Computed values

[rVV10] monoclinic C4I2F6Te (C2/c) (remark: without LO-TO splitting): top optical phonon = 1693 cm-1
[PET-OMat-S+D3(BJ) (machine-learned potential)] 87R-carborundum (R3m), -1.2% isotropic strain within the (11-20) plane: volume = 10.1 Å³/atom; vs observed: unstrained SiC (R3m): volume 10.36 Å³/atom (diffraction)
[MEAM (force field)] A15 V3Pd (Pm-3n), +3.6% shear strain between [110] and [001]: energy relative to the unstrained cell = 3.717 meV/atom, shear stress = 2.304 GPa
[r²SCAN] LuMoFe (Imma) (remark: doubtful: it includes the strain energy of another functional's geometry): energy of formation = 0.12 eV/atom
[GGA-PBEsol] Heusler TiRu2Ga (Fm-3m): elastic constant C44 = 112.9 GPa, Poisson's ratio (Hill average) = 0.317, longitudinal speed of sound in a polycrystal = 6.153 km/s, transverse speed of sound in a polycrystal = 3.183 km/s, elastic Debye temperature = 443.2 K
[GGA-PBEsol] rhombohedral Mg2CdSn2S5 (R3m) (remark: doubtful): mean electron mass = 0.76 m_e
[MACE-MPA-0 (machine-learned potential)] cubic MgYIr4 (F-43m): volume = 17.3 Å³/atom
[HSE] Au4Hf2Se5S (Pm): computed smallest direct gap = 0.792 eV
[SevenNet-l3i5+D3(BJ) (machine-learned potential)] monoclinic carbon dioxide (CO2) (C2/c), at p = 1.5 GPa: volume = 13.3 Å³/atom; vs observed: CO2 (Pa-3) at ambient pressure: volume 14.82 Å³/atom (150 K, diffraction)
[r²SCAN] rock-salt cadmium(II) telluride, uniaxially strained by +1.6% along [001], zero transverse strain: mean distance to the nearest neighbour = 3.042 Å, shortest distance from Te to its first shell of neighbours = 3.042 Å, longest distance from Te to its first shell of neighbours = 3.091 Å
[rVV10] trigonal SnPt2S3Se3 (P3m1): computed band gap = 0.21 eV
[EAM (force field)] tetragonal CoCu3Al (I4mm): lowest optical phonon at the zone centre (negative if imaginary) = 128.1 cm⁻¹
[r2SCAN+rVV10] Ti2CrPt (Ama2) (remark: not the ground state; doubtful): net moment = 0.31 μB/atom
[HSE] tetragonal Ta2PdSb3 (P-4m2): energy of formation = -0.23 eV/atom
[HSE] tetragonal Au3Pd (I4/mmm): computed band gap = 0.00 eV
[r2SCAN+D3(BJ)] triclinic C7H7Cl2CuN7 (P-1), at p = 1.5 GPa: largest spin moment on one atom = 0.611 μB
[r²SCAN] tetragonal Ba2NiN2 (I4/mmm): lattice constant a = 4.098 Å, lattice constant c = 12.77 Å, density = 5.598 g/cm³, mean distance to the nearest neighbour = 2.159 Å
[GGA-PBEsol] tetragonal AlHf2NbO8 (I-4m2), -0.8% isotropic strain within the (001) plane: median energy of the optical transitions = 8.086 eV, energy relative to the unstrained cell = 1.943 meV/atom, mean in-plane stress, positive in tension = -3.034 GPa
[r2SCAN+D3(BJ)-ATM] monoclinic C8H20Cl4Se2Sn (P21/c): volume = 11.8 Å³/atom; vs observed: volume 11.92 Å³/atom (120 K, diffraction)
[MACE-MPA-0 (machine-learned potential)] FeNi7 (P-6m2): bulk modulus = 204 GPa
[GGA-PBEsol] Rb2InBiCl6 (Fm-3m): volume = 34.4 Å³/atom
[PET-OMat-S (machine-learned potential)] tetragonal TaNbCo5Ni (P4/mmm) (remark: without LO-TO splitting): top optical phonon = 245 cm-1
[GGA-PBEsol] A15 Zr3Au (Pm-3n), +3% biaxial strain in the (111) plane: density of states within about 0.2 eV of the Fermi level = 1.048 states/eV per atom, mean in-plane stress, positive in tension = 4.523 GPa
[PET-OMat-S (machine-learned potential)] PdAuAgSn2 (P3m1): elastic constant C44 = 8.03 GPa, Poisson's ratio (Hill average) = 0.447, longitudinal speed of sound in a polycrystal = 3.010 km/s, transverse speed of sound in a polycrystal = 0.935 km/s, elastic Debye temperature = 114.5 K